PBEsol run on AgMg2PdSb2 [P-4m2] finished: density = 6.531 g/cm³, mean distance to the nearest neighbour = 2.729 Å, mean distance from Pd to its 8 nearest neighbours = 2.719 Å, mean distance from Ag to its 8 nearest neighbours = 2.792 Å
PBEsol run on AlCuPt2 [P3m1] finished: density = 14.25 g/cm³, mean distance to the nearest neighbour = 2.556 Å, lattice constant a = 2.769 Å, lattice constant c = 8.437 Å, mean distance from the Pt site to its 12 nearest neighbours = 2.755 Å
r2SCAN run on C4Si3Ta [P3m1] finished: density = 5.756 g/cm³, mean distance to the nearest neighbour = 1.919 Å, lattice constant a = 3.137 Å, lattice constant c = 10.61 Å, mean distance from the Ta site to its 4 nearest neighbours = 2.069 Å
PBEsol run on Co2Si2Y [I4/mmm] finished: density = 6.143 g/cm³, mean distance to the nearest neighbour = 2.395 Å, lattice constant a = 3.834 Å, lattice constant c = 9.672 Å, mean distance from the Si site to its 4 nearest neighbours = 2.248 Å; vs measured: a = 3.888, c = 9.734 Å (powder, X-ray diffraction)
PBEsol run on FLi finished: density = 2.686 g/cm³, mean distance to the nearest neighbour = 2.002 Å, lattice constant a = 4.003 Å, mean distance from the Li site to its 6 nearest neighbours = 2.002 Å; vs measured: density 2.638 g/cm³ (halite type, X-ray density), a = 4.017 Å (NaCl type)
PBEsol run on perovskite-type BRh3Y finished: density = 9.493 g/cm³, mean distance to the nearest neighbour = 2.247 Å, lattice constant a = 4.149 Å, mean distance from the Y site to its 12 nearest neighbours = 2.934 Å; vs measured: a = 4.168 Å (powder)
PBEsol run on F3H5Mg4 [Imm2] finished: density = 2.112 g/cm³, mean distance to the nearest neighbour = 1.949 Å, lattice constant a = 6.058 Å, lattice constant b = 6.340 Å, lattice constant c = 6.521 Å, mean distance from F to its 3 nearest neighbours = 1.990 Å
PBEsol run on LaZn [Pm-3m] finished: density = 6.763 g/cm³, mean distance to the nearest neighbour = 3.194 Å, lattice constant a = 3.688 Å, mean distance from the La site to its 8 nearest neighbours = 3.194 Å; vs measured: a = 3.76 Å (B2)
PBEsol run on rock-salt HfC [Fm-3m], +3% uniaxial strain along [001] finished: density = 12.68 g/cm³, mean distance to the nearest neighbour = 2.293 Å, shortest distance from C to its first shell of neighbours = 2.293 Å, longest distance from C to its first shell of neighbours = 2.373 Å, mean transverse strain = -0.460 %; vs measured: unstrained HfC (fcc, Fm-3m): density 12.76 g/cm³
PBEsol run on CsCl-type PdCa [Pm-3m] finished: density = 5.831 g/cm³, mean distance to the nearest neighbour = 3.004 Å, lattice constant a = 3.468 Å, mean distance from the Ca site to its 8 nearest neighbours = 3.004 Å; vs measured: a = 3.518 Å (cP2)
PBEsol run on Cl2V [Fm-3m] finished: density = 3.564 g/cm³, mean distance to the nearest neighbour = 2.642 Å, lattice constant a = 6.101 Å, mean distance from the Cl site to its 4 nearest neighbours = 2.642 Å; vs measured: Cl2V (hexagonal, P-3m1): density 3.09 g/cm³
PBEsol run on BeCu3Zn2 [P-3m1] finished: density = 7.941 g/cm³, mean distance to the nearest neighbour = 2.423 Å, lattice constant a = 4.012 Å, lattice constant c = 4.956 Å, mean distance from Be to its 8 nearest neighbours = 2.445 Å, mean distance from Zn to its 8 nearest neighbours = 2.474 Å